First-principles data

VSn2S6, 2D slab by PBE => density of states within about 0.2 eV of the Fermi level 0.353 states/eV per atom, spin polarisation near the Fermi level 96.67 %, largest spin moment on one atom 1.003 μB
AgAsO2 (C2), +1% uniaxial strain along [001] by PET-OMat-S (machine-learned potential) => volume 17.5 Å³ per atom
NiPO3 (R3m) by PBEsol (remark: doubtful) => lattice constant c 7.147 Å, mean distance from the Ni site to its 3 nearest neighbours 1.901 Å
K2ZrMoO6 (P4/mmm) by r2SCAN => volume 13.3 Å³ per atom
Hf3N4 (Fd-3m) by PBE => theoretical smallest direct gap 1.020 eV [experiment: Hf3N4 (cubic (c-Hf3N4), I-43d): band gap = 1.8 eV]
ordered ScIn0.5Ga0.5Se3 (R3), biaxially strained by +2% in the (0001) plane by r2SCAN => strain normal to the (0001) plane -1.851 %
MnVP2 (P-3m1) by r2SCAN => net magnetic moment 0.49 μB per atom
Na3NbO8 (I-42m) by WC (remark: doubtful: it includes the strain energy of another functional's geometry) => formation energy -1.38 eV per atom
ordered Hf0.5Zr0.5Ge0.5Si0.5O4 (I-4) by MACE-MPA-0 (machine-learned potential) => volume 10.4 Å³ per atom
BiSe (Fm-3m) by PBE => lattice constant a 6.157 Å, density 8.196 g/cm³, mean distance to the nearest neighbour 3.078 Å [experiment: a = 5.99 Å (halite, 298 K); BiSe (hexagonal, P-3m1): density = 8.4 g/cm³]
MoReS2Te2 (P-6m2) by PET-OMat-S (machine-learned potential) (remark: doubtful: it includes the strain energy of another functional's geometry) => formation energy -0.21 eV per atom
PtSn4 (Ccce), biaxially strained by +0.5% in the (001) plane by r2SCAN => lattice constant a 6.496 Å, lattice constant b 11.52 Å, lattice constant c 6.439 Å, density 9.232 g/cm³, mean distance to the nearest neighbour 2.808 Å, shortest distance from Pt to its first shell of neighbours 2.808 Å [experiment: PtSn4 (orthorhombic PtSn4, Ccce): a = 6.418, b = 11.366, c = 6.384 Å (Ccce setting, diffraction refinement, on the paper's own axes)]
SrZn13 (Fm-3c), biaxially strained by -1% in the (001) plane by MACE-MPA-0 (machine-learned potential) => energy relative to the unstrained cell 1.405 meV/atom, mean in-plane stress, positive in tension -1.393 GPa
TaMo (R-3m), biaxially strained by +1.5% in the (0001) plane by PBEsol (remark: doubtful) => energy relative to the unstrained cell 7.243 meV/atom
ordered Si0.5Ge0.5 (R-3m), +1% strain applied along the [0001] axis by LDA => energy relative to the unstrained cell 1.046 meV/atom, uniaxial stress, positive in tension 1.633 GPa
ordered Sn0.5Si0.5O2 (F-43m) by SCAN => volume 22.1 Å³ per atom
ZrVSi2 (R-3m) by PBE => theoretical band gap 0.00 eV
Cs2ZnS2 (Ibam), biaxially strained by +4.5% in the (001) plane by LDA => energy relative to the unstrained cell 16.11 meV/atom, mean in-plane stress, positive in tension 1.769 GPa
Pb7C4Ge3 (R3m), at 3 GPa by PBEsol => density of states within about 0.4 eV of the Fermi level 0.372 states/eV per atom
AlB2As3 (P-6m2), at 6 GPa by r2SCAN => density of states within about 0.4 eV of the Fermi level 0.244 states/eV per atom
ScYN2 (P4/mmm) by PBE => formation energy -1.74 eV per atom
ordered AlP0.5As0.5 (P3m1), biaxially strained by +3.6% in the (0001) plane by PBE => energy relative to the unstrained cell 28.24 meV/atom, mean in-plane stress, positive in tension 5.397 GPa
BiScO3 (R3c) by PBE => formation energy -2.35 eV per atom
SiO2 (C2) by LDA => volume 16.5 Å³ per atom [experiment: SiO2 (P3221): volume = 12.56 Å³/atom (diffraction)]
Mn6NaZnN2 (P4/mmm) by SevenNet-0 (machine-learned potential) => formation energy -0.07 eV per atom
γ′-Fe4C (Pm-3m), biaxially strained by +3% in the (001) plane by LDA => net magnetic moment 1.63 μB per atom
MgSO (R3m), +1.6% biaxial strain in (0001), no Poisson relaxation by r2SCAN+rVV10 => energy relative to the unstrained cell 3.254 meV/atom, mean in-plane stress, positive in tension 2.542 GPa
LaYBr3Cl3 (P-6), biaxially strained by +2.25% in the (0001) plane by HSE06@PBE => theoretical band gap 5.53 eV
CrNbS4 (Cmmm) by LDA => density of states within about 0.2 eV of the Fermi level 0.583 states/eV per atom, spin polarisation near the Fermi level 15.32 %, largest spin moment on one atom 1.972 μB
cubic TiS2, at 8 GPa by PBE => lattice constant a 9.414 Å, density 3.566 g/cm³, mean distance to the nearest neighbour 2.390 Å, shortest distance from S to its first shell of neighbours 2.390 Å, longest distance from S to its first shell of neighbours 2.390 Å, change in volume -11.89 % [experiment: TiS2 (C6, P-3m1) at ambient pressure: density = 3.27 g/cm³]
tetragonal LaC2 (I4/mmm), at 6 GPa by PBE => theoretical band gap 0.00 eV [experiment: LaC2 (I4/mmm) at ambient pressure: band gap = 0 eV (a metal, no gap)]
Ir2PtCuAl8 (C222), -1.2% uniaxial strain along [001] by PBEsol => lattice constant a 5.250 Å, lattice constant b 8.492 Å, lattice constant c 8.340 Å, density 7.672 g/cm³, mean distance to the nearest neighbour 2.570 Å, shortest distance from Pt to its first shell of neighbours 2.581 Å